1. CoNiGeSi (P21), -1.5% equibiaxial strain in (100): GGA-PBEsol volume 11 Å³ per atom
2. Rb2PtH4 (rubidium platinum hydride) (I4/mmm): HSE theoretical band gap 3.7 eV
3. W2MnB2 (tungsten manganese boride) (P4/mbm): r²SCAN net magnetic moment 0.5 μB per atom
4. YScAl4N6 (yttrium scandium aluminum nitride) (Cm): r²SCAN volume 10 Å³ per atom
5. ordered Ga0.5Al0.5N (P3m1), -2% equibiaxial strain in (0001): GGA-PBE energy relative to the unstrained cell 12.42 meV/atom, mean in-plane stress, positive in tension -9.173 GPa
6. CrVS4 (P2/m), -3% biaxial strain in the (001) plane: PBE+D3(BJ) lattice constant a 5.283 Å, lattice constant b 3.053 Å, lattice constant c 5.781 Å, density 4.118 g/cm³, mean distance to the nearest neighbour 2.297 Å, shortest distance from V to its first shell of neighbours 2.306 Å
7. aluminum tantalate (P-4m2): LDA theoretical band gap 3.0 eV
8. AgFeC2O6 (R-3): revPBE (remark: not the ground state) hole mass (harmonic mean over directions) 2.360 m_e, largest spin moment on one atom 4.050 μB
9. ScInN2 (P3m1), at 5 GPa: HSEsol theoretical band gap 2.6 eV
10. CaNbO2S (P4/mmm): MACE-MPA-0 (machine-learned potential) elastic constant C44 12.03 GPa, Poisson's ratio (Hill average) 0.360
11. face-centered cubic titanium: GGA-PBE density of states within about 0.2 eV of the Fermi level 1.734 states/eV per atom, mean Fermi velocity 3.354 10⁵ m/s, energy relative to the hcp structure 57.91 meV/atom
12. Sr2SO (P4/mmm): r²SCAN density 4.017 g/cm³, mean distance to the nearest neighbour 2.846 Å, lattice constant a 4.025 Å, lattice constant c 5.697 Å, mean distance from the Sr site to its 6 nearest neighbours 2.847 Å
13. Hf3Si3As8 (Imm2): TPSS (remark: doubtful: it includes the strain energy of another functional's geometry) formation energy -0.2 eV per atom
14. TaNi3GeSi3 (Pm), biaxially strained by +1.5% in the (001) plane, cell otherwise fixed: GGA-PBEsol density of states within about 0.2 eV of the Fermi level 0.437 states/eV per atom, energy relative to the unstrained cell 6.454 meV/atom, mean in-plane stress, positive in tension 5.128 GPa
15. ordered Al0.5In0.5P0.5As0.5 (R3m), -0.8% equibiaxial strain in (11-20): GGA-PBE lattice constant a 4.116 Å, lattice constant c 20.04 Å, density 4.170 g/cm³, mean distance to the nearest neighbour 2.440 Å, shortest distance from In to its first shell of neighbours 2.543 Å, longest distance from In to its first shell of neighbours 2.656 Å
16. MnWCoNi intermetallic (Fmmm), +1.5% equibiaxial strain in (001): LDA volume 11 Å³ per atom
17. ordered InP0.25As0.75 (R3m): GFN1-xTB (tight binding) volume 28 Å³ per atom
18. WVO4 (tungsten vanadium oxide) (Cmmm), +2% equibiaxial strain in (001): LDA longest distance from V to its first shell of neighbours 1.937 Å, strain normal to the (001) plane -1.496 %
19. ordered TlAlS0.5Se1.5 (P3m1), -0.8% [1-100] uniaxial strain: PBEsol+D3 theoretical band gap 0.6 eV
20. Co3NiSi8 (cobalt nickel silicide) (Cmmm), +4.5% [100] uniaxial strain: GFN1-xTB (tight binding) volume 14 Å³ per atom
21. wurtzite indium antimonide, +2% equibiaxial strain in (10-10): r²SCAN+D3(BJ) theoretical band gap 0.0 eV [measured: unstrained InSb (zincblende, F-43m): band gap = 0.18 eV (298 K)]
22. body-centered cubic silver phosphate: GGA-PBEsol volume 13 Å³ per atom [measured: volume = 13.68 Å³/atom (diffraction)]
23. ordered GaP0.5As0.5 (P3m1): GGA-PBE lowest optical phonon at the zone centre (negative if imaginary) 64.53 cm⁻¹
24. ordered Sc0.5Ga0.5N (P3m1): GGA-PBEsol volume 13 Å³ per atom